A neutral Al-on-Ga antisite in GaAl3N3P in Amm2 (64-atom cell, from the pure elements) was studied in r²SCAN, where its defect formation energy equals -1.18 eV. the (001) GeNb4Se8 surface in F-43m, no. 216 (film 15.6 angstroms in thickness) was studied in HSE12, where its work function equals 4.68 eV. Within rev-vdW-DF2, a 2D slab of Mo2S8SnW in Pm, no. 6 (N = 2 layers) is found to have a work function of 5.76 eV. A neutral O self-interstitial in Cd2InO6Sb in R3, no. 146 (30-atom cell, μi = μi(pure element)) was studied in GGA-PBEsol, where its defect formation energy equals 1.58 eV. Within rev-vdW-DF2, NSbSe in P21/c, no. 14 is found to have a mean distance from Se to its 2 nearest neighbours of 2.643 Å. Within TM, Si substituting for Al in Al2LaMgPt4 in R-3m, no. 166 (substituted fraction x = 1/8) is found to have a density of states within about 0.4 eV of the Fermi level of 0.381 states/eV per atom. Within GGA-PBEsol, La4Ni3O8 in I4/mmm is found to have a density of states within about 0.4 eV of the Fermi level of 0.334 states/eV per atom. the (100) NbSnTa surface in I4mm, no. 107 (film 5.3 angstroms in thickness) was studied in HISS+SOC, where its work function equals 3.86 eV. Within rVV10, Ge substituting for Sb in SSb2Te2 in R-3m, no. 166 (substituted fraction x = 1/14) is found to have a substitution energy of 0.40 eV. Within r²SCAN, GePdPt in P3m1, no. 156 is found to have an energy of formation of -0.43 eV/atom. Within r2SCAN+rVV10, Zn substituting for Ni (site 4 of 4) in Al6CoNi4Rh in Pmm2, no. 25 (substituted fraction x = 1/8) (remark: doubtful: it includes the strain energy of another functional's geometry) is found to have a substitution energy of 1.45 eV. Within BEEF-vdW, As7SbSc10Se2 in Pm, no. 6 (remark: doubtful: it includes the strain energy of another functional's geometry) is found to have an energy of formation of -1.36 eV/atom. B2CLu in Pbam, no. 55 was studied in r²SCAN, where its lattice constant a equals 6.667 Å, its lattice constant b equals 6.768 Å and its lattice constant c equals 3.576 Å. Measurements on B2CLu (Pbam) find a = 6.743 Å (single-crystal and powder X-ray diffraction, on the paper's own axes). ordered MgHf0.25Zr0.25Ti0.5O3 in R3, no. 146 was studied in r²SCAN, where its volume equals 10.8 Å³/atom. Within GGA-PBEsol, AcZnAsO in P4/nmm is found to have an energy of formation of -1.89 eV/atom. The neutral O vacancy (site 3 of 3) in Ba2LaNbO6 in P21/c, no. 14 (40-atom cell, μi = μi(pure element)) was studied in r2SCAN+rVV10 (remark: doubtful: it includes the strain energy of another functional's geometry), where its defect formation energy equals 6.80 eV.